{"formula": "rutile IrO₂", "case": "neutral O monovacancy, periodic cell with 24 atoms", "xc": "DFT (PBEsol)", "mean outward displacement of first-shell atoms from the defect site [angstrom]": -0.133, "largest displacement magnitude among host-lattice atoms [angstrom]": 0.209}
{"formula": "MgHg₂Te₃", "sg": "I4̄m2, #119", "case": "(100) surface plane, t_film = 6.9 Å", "xc": "r2SCAN meta-GGA", "mean nearest-neighbour (NN) spacing [angstrom]": 2.781, "film thickness measured between the outermost atomic centers [angstrom]": 5.115, "shortest interatomic distance d_min [angstrom]": 2.735}
{"formula": "NiCu₂", "sg": "I4/mmm, #139", "case": "neutral Ni monovacancy, periodic cell with 27 atoms", "xc": "DFT (PBE)", "mean outward displacement of first-shell atoms from the defect site [angstrom]": -0.020, "largest displacement magnitude among host-lattice atoms [angstrom]": 0.049}
{"formula": "wurtzite CuCl", "sg": "P6₃mc, #186", "case": "(101̄0) surface plane, t_film = 12.9 Å", "xc": "DFT (PBEsol)", "ionization energy [eV]": 5.37}
{"formula": "AlB₃N₄", "sg": "P4̄3m, #215", "xc": "rev-vdW-DF2", "highest Γ-point phonon frequency of the simulation cell [1/cm]": 1011, "energy relative to the composition-weighted average of BN and AlN in their F4̄3m forms [meV per atom]": 294.0}
{"formula": "BeSiCTe", "sg": "R3m, #160", "case": "2D sheet, 2 layers thick", "xc": "PBE+D3(BJ)", "near-Fermi-level density of states (DOS, window half-width ≈ 0.2 eV) [states/eV per atom]": 0.190}
{"formula": "BiSbTe₃", "sg": "P2/m, #10", "xc": "PBE+D3", "remark": "doubtful: it includes the strain energy of another functional's geometry", "formation energy [eV atom⁻¹]": -0.18}
{"formula": "Ta₈BC₃", "sg": "P422, #89", "xc": "MACE-MPA-0 (machine-learned potential)", "incompressibility [GPa]": 267}
{"formula": "SiSn", "sg": "P63/mmc", "case": "(11-20) surface, 7.6 Å film", "xc": "DFT (PBEsol)", "E_vac − E_F [eV]": 4.48}
{"formula": "SnPbSi₂Ge₄", "sg": "Fmm2, #42", "xc": "LAK", "remark": "doubtful: it includes the strain energy of another functional's geometry", "formation energy [eV atom⁻¹]": 0.20}
{"formula": "Cd₂ZnTe₃", "sg": "P3m1, #156", "case": "(112̄0) surface plane, t_film = 9.2 Å", "xc": "DFT (PBE)", "calculated minimum direct band gap [eV]": 1.458}
{"formula": "SiH", "sg": "P3̄m1, #164", "case": "2D sheet, 2 layers thick", "xc": "r2SCAN+D3(BJ)", "remark": "doubtful", "average layer-to-layer distance [angstrom]": 4.964}
{"formula": "ZrSnS₂Se₂", "sg": "P2/m, #10", "case": "2D sheet, 2 layers thick", "xc": "DFT-LDA", "E_vac − E_F [eV]": 6.23}
{"formula": "Sc₆In₂CN", "sg": "Fm3̄m, #225", "case": "Pb atom occupying an In lattice site, substitution level 1/8", "xc": "DFT-LDA", "remark": "doubtful: it includes the strain energy of another functional's geometry", "substitution energy E_sub [eV]": -0.17}
{"formula": "Mg₂ZnCd₃O₆", "sg": "Cm, #8", "xc": "DFT (PBEsol)", "crystal density [g/cm³]": 5.452, "mean nearest-neighbour (NN) spacing [angstrom]": 2.026, "a-axis lattice constant [angstrom]": 5.963, "lattice parameter b [angstrom]": 10.31, "unit-cell parameter c [angstrom]": 5.422, "lattice angle β of the conventional cell [°]": 90.12}
{"formula": "Si-II", "case": "(001) surface plane, t_film = 7.2 Å", "xc": "PET-OMAD-S (machine-learned potential)", "surface energy γ [J m⁻²]": 1.23, "measured": "Si (Fd-3m): surface energy 1.24 J/m²"}
{"formula": "rutile-type ZrO₂", "case": "(100) surface plane, t_film = 9.7 Å", "xc": "HSE06 hybrid DFT", "calculated minimum direct band gap [eV]": 5.694, "measured": "bulk ZrO2 (monoclinic, P21/c): smallest direct gap 5.3 eV (electron energy loss spectroscopy)"}
{"formula": "BiSbSeTe₂", "sg": "C2/m, #12", "case": "2D sheet, 2 layers thick", "xc": "HSE06 hybrid DFT", "calculated band-gap energy [eV]": 0.81}
{"formula": "chalcopyrite AgGaSe₂", "sg": "I4̄2d, #122", "case": "(110) surface plane, t_film = 8.4 Å", "xc": "HSE06@PBE", "calculated band-gap energy [eV]": 2.37, "measured": "bulk AgGaSe2 (I-42d): band gap 1.83 eV"}
{"formula": "ordered In₀.₅Ga₀.₂₅Al₀.₂₅As₀.₇₅P₀.₂₅", "sg": "Cm, #8", "xc": "PBE0@PBE", "calculated band-gap energy [eV]": 1.87}
{"formula": "ordered Hg₀.₅Zn₀.₅S", "sg": "P6₃mc, #186", "case": "(101̄0) surface plane, t_film = 6.8 Å", "xc": "PET-OMat-S (machine-learned potential)", "surface energy γ [J m⁻²]": 0.24}
{"formula": "Cu₃Al₄", "sg": "C2/m, #12", "xc": "EAM (force field)", "remark": "doubtful: it relaxed to a cell whose proportions differ from the given one's by over 8%", "atomic volume [Å³/atom]": 13.3}
{"formula": "ZrTi2VC4", "sg": "Pmmm", "case": "Mn substituting for V, 1 in 4", "xc": "MACE-MPA-0 (machine-learned potential)", "substitution energy E_sub [eV]": 1.89}
{"formula": "PdPtGe₂", "sg": "Pmc2₁, #26", "xc": "DFT-LDA", "atomic volume [Å³/atom]": 15.9}
{"formula": "ordered PbS₀.₂₅Se₀.₂₅Te₀.₅", "sg": "C2/m, #12", "case": "(010) surface plane, t_film = 11.0 Å", "xc": "r2SCAN meta-GGA", "CBM depth below vacuum [eV]": 4.17}
{"formula": "GeSi₂", "sg": "P3̄m1, #164", "case": "As atom occupying a Si lattice site (next to 1 Ge and 3 Si), -1.2% equibiaxial strain in (0001) ∥ cubic {111}, replacing 1 in every 36", "xc": "DFT (PBE)", "substitution energy E_sub [eV]": 0.47}
{"formula": "Ba₂AlTaO₆", "sg": "Fm3̄m, #225", "xc": "HSE06@PBE", "calculated band-gap energy [eV]": 5.44}
{"formula": "Zn₂NCl", "sg": "P3m1, #156", "case": "neutral Zn monovacancy (3-fold site), biaxially strained by +2% in the (0001) plane (ordered-cell indices), supercell of 36 atoms", "xc": "PBE+D3(BJ)", "mean outward displacement of first-shell atoms from the defect site [angstrom]": 0.332, "largest displacement magnitude among host-lattice atoms [angstrom]": 0.335}
{"formula": "Sn₂BiSb₃Te₈", "sg": "Pm, #6", "case": "2D sheet, 2 layers thick", "xc": "rev-vdW-DF2", "ionization energy [eV]": 4.93}
{"formula": "HfGeO4", "sg": "I41/a", "case": "(001) surface, 5.3 Å film", "xc": "HSE06@PBE", "ionization energy [eV]": 8.69}
{"formula": "chalcopyrite AgGaS₂", "sg": "I4̄2d, #122", "case": "(110) surface plane, t_film = 8.0 Å", "xc": "PBE+D3(BJ)", "ionization energy [eV]": 5.92}
{"formula": "Cu₂ZrP₂", "sg": "P3̄m1, #164", "case": "(0001) surface plane, t_film = 6.1 Å", "xc": "DFT-LDA", "near-Fermi-level density of states (DOS, window half-width ≈ 0.2 eV) [states/eV per atom]": 0.196}